DFT results

According to HISS, ZnTe (zinc telluride) (F4̄3m) has a computed band gap Eg of 2.65 eV. Measurements on ZnTe (F-43m) find a band gap of 2.26 eV.
At the PBEsol level, ordered Fe₃Ge₀.₅Sn₀.₅ (P4/mmm) shows a computed band gap Eg of 0.00 eV.
According to PBEsol, KRhSe2 (R-3m) has a length of lattice vector a of 3.846 Å, a c of 20.88 Å, a mass per unit volume of 5.584 g cm⁻³ and an average nearest-neighbor distance of 2.683 Å.
According to OFR2, Ti₃Cu₄ intermetallic (I4/mmm) has a net magnetization of 0.06 μB per atom.
At the HSE06 level, orthorhombic Ti₃Sn (+1.12% shear strain between [100] and [010]) shows a DOS within ~0.2 eV of EF of 0.611 states/eV per atom, a strain energy Es of 0.256 meV atom⁻¹ and a shearing stress (τ) of 0.423 GPa.
According to LDA, Ti₂Ag₃ intermetallic (I4/mmm) (at 10 GPa) has a net magnetization of 0.00 μB per atom.
According to TASK, ordered Sr₀.₅Ca₀.₅O (R3̄m) (+2% biaxial strain in the (0001) plane, other dimensions held) has an effective mass of electrons of 0.58 m_0.
According to OFR2, WNi₄ intermetallic (I4/m) has a cell volume per atom of 11.3 Å3/atom. Experiment gives it a volume of 11.67 Å³/atom (diffraction).
At the r2SCAN level, scheelite-type CaMoO4 (I41/a) shows a cell volume per atom of 13.0 Å3/atom. In experiments on CaMoO4 (I41/a), the volume is 12.98 Å³/atom (diffraction).
At the HSE06 level, Hg₂Zn₅S₇ (mercury zinc sulfide) (R3m) shows a cell volume per atom of 21.6 Å3/atom.
At the r2SCAN level, BaAl₂SnO₆ (barium aluminum tin oxide) (P4/mmm) (on the lattice of BaTi2SnO6) shows a computed band gap Eg of 0.00 eV.
According to PBEsol, Y₂Ni₄AlGe₃ (yttrium nickel aluminum germanide) (P4̄m2) (-3% uniaxial strain along [100]) has a DOS within ~0.2 eV of EF of 0.632 states/eV per atom, a strain energy Es of 6.443 meV atom⁻¹ and an applied uniaxial stress (σ > 0 for tension) of -4.365 GPa.
According to DSH, NaCuCdS₂ (sodium copper cadmium sulfide) (P3m1) has a computed band gap Eg of 1.89 eV.
According to PBEsol, BaCuCrAs₂ (barium copper chromium arsenide) (I4̄m2) (spins 120° spiral) has a computed band gap Eg of 0.00 eV.
At the HSE06 level, fergusonite LuTaO₄ (C2/c) (-1% biaxial strain in the (001) plane) shows a cell volume per atom of 11.8 Å3/atom. Measurements on unstrained LuTaO4 (P2/c) find a volume of 11.92 Å³/atom (diffraction).
At the PBEsol level, Bi₂Se₃ (bismuth selenide) (Pccn) shows a harmonic average of the effective mass of holes over crystal directions of 0.350 m_0. In the lab, Bi2Se3 (R-3m) shows a hole mass of 0.12 m_e.
According to LDA, V2AgO6 (P-1) has a net magnetization of 0.09 μB per atom.
According to MACE-MPA-0 (machine-learned potential), Pd₄Ag₃Al intermetallic (I4/mmm) has a min. optical phonon freq. at Γ (imag. as negative) of 81.68 cm⁻¹.
According to LDA, ordered Hf₀.₅Ti₀.₅Te₂ (P2/m) has a DOS within ~0.2 eV of EF of 0.379 states/eV per atom.
At the r2SCAN level, SrOs₂O₆ (strontium osmium oxide) (P6₃/mcm) shows a mass per unit volume of 7.369 g cm⁻³, an average nearest-neighbor distance of 2.022 Å, a length of lattice vector a of 5.311 Å and a c of 10.41 Å.
According to PET-OMat-S (machine-learned potential), ordered Hf₀.₅Ti₂.₅C₂ (P3m1) has a min. optical phonon freq. at Γ (imag. as negative) of -41.12 cm⁻¹.
At the vdW-DF-cx level, B2 PdIn (-1.5% biaxial strain in the (111) plane) shows a cell volume per atom of 17.2 Å3/atom.
At the r2SCAN level, ZrSiC2 (P3m1) (+0.75% biaxial strain in the (0001) plane) shows an effective mass of electrons of 0.34 m_0.
According to MACE-MPA-0 (machine-learned potential), GaIn₄AsSb₄ (Cm) has a Hill-averaged shear modulus GH of 19.38 GPa, a VRH Young's modulus of 50.67 GPa, a Poisson's ratio νH in the Hill approximation of 0.307, a Vickers hardness predicted by an empirical model of 2.927 GPa, a polycrystalline P-wave velocity of 3.588 km/s and a transverse elastic wave velocity in the polycrystal of 1.893 km/s.